Simulation summary

Bi substituting for Sn in Hf2SnTe6 [P-3m1] (1 in 4) was studied in optB88-vdW, where its density of states within about 0.4 eV of the Fermi level equals 0.361 states/eV per atom.

Within HSE06@PBE, the (010) surface of GeSiO4 [P21/c] (4.3 Å film) is found to have an electron affinity of 5.06 eV.

Within WC, a tetragonal Al4CuRu(100) slab [P4/nmm, tetragonal] (10.3-Å-thick slab) is found to have a density of states within about 0.2 eV of the Fermi level of 0.452 states/eV per atom.

a trigonal AuNiSn2(10-10) slab [P-3m1, trigonal] (10.8-Å-thick slab) was studied in rSCAN (remark: doubtful: it includes the strain energy of another functional's geometry), where its surface energy equals 0.88 J/m².

Within DFT (PBE), an orthorhombic Al2Ba3Si2(010) slab [Immm, orthorhombic] (12.8-Å-thick slab) is found to have a surface energy of 0.73 J/m².

A sheet of WMo3S8 [Cm] (1 layer) was studied in PBE+D3(BJ), where its cleavage energy equals 0.53 J/m².

A sheet of alpha-GeSe [Pnma] (3 layers) was studied in DFT (PBE), where its ionization energy equals 4.52 eV. As measured, GeSe (orthorhombic (GeS-type, Pnma)) has an ionisation energy of 5.47 eV (photoemission).

Within DFT (PBEsol), the (010) surface of Ge4Si3C [Cm] (7.5 Å film) is found to have a work function of 4.55 eV.